First-principles data

Hf2Ni [No. 140] by DFT (r2SCAN) -> V/N 17.7 Å^3/atom; vs measured: volume = 17.95 Å³/atom (diffraction)